Computed values

## CoPd2Pt [Cm, monoclinic]
MACE-MPA-0 (machine-learned potential) results
mean atomic volume: 14.6 Å^3/atom

## Sm2O2Te [I4/mmm, tetragonal]
PET-OMat-S (machine-learned potential) results
mean atomic volume: 20.6 Å^3/atom
expt.: volume = 20.23 Å³/atom (diffraction)

## wurtzite ZnS, -1.2% biaxial strain in the (0001) plane
PBE+D3 results
mean atomic volume: 19.1 Å^3/atom
expt.: unstrained ZnS (P63mc): volume = 19.81 Å³/atom (diffraction)

## Ca2SbNbTe6 [P-3m1, trigonal]
DFT (PBEsol) results
mean atomic volume: 33.7 Å^3/atom

## La2ScTiO6 [P4/mmm]
MACE-MPA-0 (machine-learned potential) results
mean atomic volume: 12.9 Å^3/atom

## LiPt6Mg [P4/mmm, tetragonal]
DFT (PBEsol) results
mean atomic volume: 14.5 Å^3/atom

## TiMo3CN3 [P3m1, trigonal]
PET-OMat-S (machine-learned potential) results
mean atomic volume: 10.2 Å^3/atom

## CrTi2TaC4 [Cmmm, orthorhombic], -2% uniaxial strain along [001]
DFT (PBE) results
mean atomic volume: 10.0 Å^3/atom